Computed values

At the DFT (PBE) level, barium tantalum titanium oxide (Ba3TaTi2O9) (#123) (at 3 GPa) shows an atomic volume of 13.2 A^3/atom.
At the GW (G0W0@PBE) level, rock-salt RbCl (Fm-3m) (at 1 GPa) shows a computed E_g of 7.97 eV. As measured, RbCl (Fm-3m) at ambient pressure has a band gap of 8.3 eV.
According to optB88-vdW, Mo3WS8 (P-6m2) has a formation energy from the elements of -1.20 eV per atom.
At the vdW-DF-C09 level, 1T-PtSe2 (P-3m1) (+2.4% biaxial strain in the (0001) plane) (remark: without LO-TO splitting) shows a top zone-centre optical mode of 209 1/cm.
At the DFT (PBE) level, zinc indium aluminum oxide (Zn2InAl3O8) (#166) (+3.6% shear strain between [1-100] and [0001]) shows a computed direct band gap of 2.952 eV.
At the DFT (PBEsol) level, willemite-II Si3N4 shows an energy per atom referenced to the Fd-3m structure of 5.77 meV atom⁻¹.
At the PET-OMAD-S (machine-learned potential) level, tungsten selenide (WSe3) (#191) shows an elastic stiffness constant C44 of 9.94 GPa, a Hill-averaged Poisson ratio of 0.310, a polycrystalline longitudinal sound velocity of 4.237 km s⁻¹, a transverse elastic wave velocity in the polycrystal of 2.224 km s⁻¹ and a θ_D from elastic constants of 234.6 K.
According to SevenNet-l3i5 (machine-learned potential), tin tungsten oxide (SnWO5) (#6) (-1.2% uniaxial strain along [001]) has an elastic strain energy of 0.602 meV atom⁻¹ and a uniaxial normal stress (compression negative) of -1.111 GPa.
At the r2SCAN meta-GGA level, copper gallium tungsten oxide (CuGaW2O8) (#15) (+1% biaxial strain in the (100) plane) shows a maximum distance from W to its first-shell neighbors of 2.191 Å and a lattice strain perpendicular to the (100) planes of -0.974 %.
According to DFT (PBE), the Y-V-Zr compound YVZr2 (#156) has a magnetization M of 0.40 Bohr magnetons per atom.
At the SevenNet-0 (machine-learned potential) level, indium sodium selenide (InNaSe) (#123) shows a compression modulus of 10 GPa.
According to DFT (PBE), the Mn-Rh-Al compound Mn3Rh2Al3 (#187) has an atomic volume of 15.3 A^3/atom.
According to PET-OMat-S (machine-learned potential), the Hf-V compound HfV (#187) has a wavenumber of the lowest-lying optical phonon at the Brillouin zone centre (negative if imaginary) of 97.97 1/cm.
At the PET-OMat-S (machine-learned potential) level, ordered Ta0.75Nb0.25Al2 (#156) shows a Hill-averaged shear modulus G_H of 76.78 GPa, a Young's modulus (Voigt–Reuss–Hill average) of 194.4 GPa, an elastic stiffness constant C11 of 251.4 GPa, an elastic stiffness constant C12 of 80.45 GPa, an elastic stiffness constant C13 of 87.49 GPa and an elastic stiffness constant C33 of 233.2 GPa.
At the rigid-ion Morse (force field) level, ordered Mg0.5Zn0.5O (#123) (-1% uniaxial strain along [100]) (remark: without LO-TO splitting) shows a top zone-centre optical mode of 661 1/cm.
According to DFT (PBEsol), α-Co (#194) has an atomic volume of 10.4 A^3/atom. Measurements on it find a volume of 11.07 Å³/atom (diffraction).
According to r2SCAN meta-GGA, cristobalite-type AlPO4 (#82) has a θ_D from elastic constants of 422.9 K. As measured, AlPO4 (α-quartz type, P3121) has a Debye temperature of 492.5 K (298 K, from elastic constants, ultrasonic pulse).
According to r2SCAN meta-GGA, magnesium zinc oxide (MgZn2O3) (#8) (+3.6% biaxial strain in the (100) plane, other dimensions held) has a hole effective mass m_h* harmonically averaged over directions of 0.799 m_0, an elastic strain energy of 28.20 meV atom⁻¹ and a mean in-plane normal stress in the tension-positive convention of 9.988 GPa.
At the SCAN level, a sheet of bismuth telluride (Bi2Te3) shows an ionization potential of 5.38 eV.
At the non-SCC DFTB (tight binding) level, 2H-SiC (#186) (+1.5% biaxial strain in the (0001) plane, other dimensions held) shows a wavenumber of the lowest-lying optical phonon at the Brillouin zone centre (negative if imaginary) of 267.7 1/cm.
According to PET-OMat-S (machine-learned potential), HgZnTe2 (P3m1) has an atomic volume of 33.1 A^3/atom.
At the PBE+U level, B1 O7 Sr3 V1 (#186) shows a largest local spin magnetic moment μ_spin of 0.000 Bohr magnetons.
According to DFT-LDA, the Ag-Cu-Au-Sn compound Ag2Cu3AuSn2 (#6) (-1% biaxial strain in the (001) plane) has an atomic volume of 15.6 A^3/atom.
According to MS2, Pt3TeSe5 (P3m1) (+4.5% biaxial strain in the (0001) plane, other dimensions held) (remark: doubtful: the average over energy may be far from the value at the Fermi level itself, and can even change the other way) has a density of states within about 0.2 eV of the Fermi energy of 0.259 states/eV per atom.
At the DFT (PBEsol) level, cobalt nickel tin sulfide (Co3Ni3Sn4S4) (#8) (+1.6% biaxial strain in the (001) plane) shows a density of states within about 0.4 eV of the Fermi energy of 0.647 states/eV per atom, an elastic strain energy of 4.043 meV atom⁻¹ and a mean in-plane normal stress in the tension-positive convention of 2.542 GPa.
According to optB88-vdW, W4S3Se5 (P3m1) (+2% biaxial strain in the (0001) plane, other dimensions held) has a computed direct band gap of 0.934 eV.
According to DFT (PBEsol), hafnium tungsten titanium oxide (Hf2WTiO8) (#6) (-2.4% biaxial strain in the (001) plane) has a maximum distance from W to its first-shell neighbors of 2.037 Å and a lattice strain perpendicular to the (001) planes of 3.035 %.
According to DFT (PBEsol), Hg1 S2 Se2 Zn3 (#8) (-0.75% uniaxial strain along [100]) has a computed E_g of 0.45 eV.
According to DFT (PBE), the Ta-W compound TaW2 (#69) has a maximum distance from W to its first-shell neighbors of 3.247 Å.
At the DFT (PBEsol) level, ZrWN2 (P-6m2) shows a volumetric mass density of 11.64 g/cm3, an average nearest-neighbor distance of 2.179 Å, a cell length a of 2.952 Å, a c-axis length of 5.729 Å and a ⟨d_NN⟩ (Zr site, 6-fold coordination) of 2.330 Å.
According to WC, a sheet of hafnium oxide (HfO2) (+2.4% biaxial strain in its plane) has a conduction band minimum below the vacuum level of 3.29 eV.
At the PET-OMAD-S (machine-learned potential) level, Pb2 S2 Sn1 Te1 (#107) shows an atomic volume of 28.9 A^3/atom.